DFT results

monoclinic C₄H₁₀F₄PbS₂ (P2₁/c) by r2SCAN+D3(BJ) -> mean atomic volume 10.6 Å³ per atom
tetragonal WNb₃Ta₄ (P4/mmm), [100] axis strained uniaxially by +0.8% by PET-MAD-S 1.6 (machine-learned potential) -> mean atomic volume 17.9 Å³ per atom
monoclinic TiSiGe (P2/c), (010) in-plane biaxial strain of -3% by r2SCAN -> mean atomic volume 14.2 Å³ per atom
tetragonal MgCu₂GeTe₄ (I4̄) by PBEsol -> mean atomic volume 27.9 Å³ per atom
monoclinic CdZn₂Mg₃Se₃Te₃ (Cm) by PET-MAD-S 1.6 (machine-learned potential) -> mean atomic volume 28.6 Å³ per atom
NiAg2Cu4 (R3m), at 5 GPa by EAM (force field) -> mean atomic volume 13.1 Å³ per atom
cubic TlSrO₃ (Pm3̄m) by PBEsol -> mean atomic volume 15.0 Å³ per atom
rhombohedral WSiC₂ (R3m) by PET-MAD-S 1.6 (machine-learned potential) -> mean atomic volume 11.4 Å³ per atom
rhombohedral Ag₆AsPO₈ (R3) by r2SCAN -> mean atomic volume 14.1 Å³ per atom
cubic Mn₃Si (Pm3̄n), external pressure of 2 GPa by HSE06 (remark: doubtful) -> mean atomic volume 15.1 Å³ per atom [experiment: Mn3Si (Fm-3m) at ambient pressure: volume 11.67 Å³/atom (diffraction)]
monoclinic ordered Hf₀.₂₅Zr₀.₇₅S₂ (C2/m) by rev-vdW-DF2 -> mean atomic volume 22.4 Å³ per atom
BaSrNiVO6 (F-43m) by PBEsol -> mean atomic volume 11.4 Å³ per atom
trigonal Zn₃Pb₃S₄Te₂ (P3m1) by BEEF-vdW -> mean atomic volume 30.2 Å³ per atom
triclinic C₆H₁₀Cl₄N₄Sn (P1̄), external pressure of 1 GPa by r2SCAN+D3(BJ) -> mean atomic volume 12.5 Å³ per atom
Ca2Pd3Ga (R-3m) by BEEF-vdW -> mean atomic volume 19.8 Å³ per atom
tetragonal Ag₆GeSO₈ (I4₁/amd) by MS-PBEl -> mean atomic volume 14.3 Å³ per atom [experiment: volume 14.42 Å³/atom (diffraction)]
Sr2NiF6 (P-3m1) by r2SCAN -> mean atomic volume 12.6 Å³ per atom
orthorhombic YGa₂ScN₄ (Pmm2) by r2SCAN -> mean atomic volume 13.8 Å³ per atom
BaZnBiH (P3m1) by optPBE-vdW -> mean atomic volume 25.3 Å³ per atom
Ti8Ge (I4/mmm), +2% uniaxial strain along [110] by MACE-MPA-0 (machine-learned potential) (remark: doubtful: it relaxed to a cell whose proportions differ from the given one's by over 8%) -> mean atomic volume 16.7 Å³ per atom
rhombohedral MnNiCa₃O₆ (R3̄c), (112̄0) in-plane biaxial strain of -3.6% by r2SCAN (remark: not the ground state) -> mean atomic volume 10.9 Å³ per atom
cubic Rn (Im3̄m), external pressure of 6 GPa by HSE06+D3 -> mean atomic volume 43.4 Å³ per atom
hexagonal Ni₃PtSiGe (P6̄m2) by rSCAN -> mean atomic volume 12.4 Å³ per atom
tetragonal TiCaO₃ (I4/mcm) by r2SCAN+D3(BJ) -> mean atomic volume 11.1 Å³ per atom [experiment: volume 11.76 Å³/atom (298 K, diffraction)]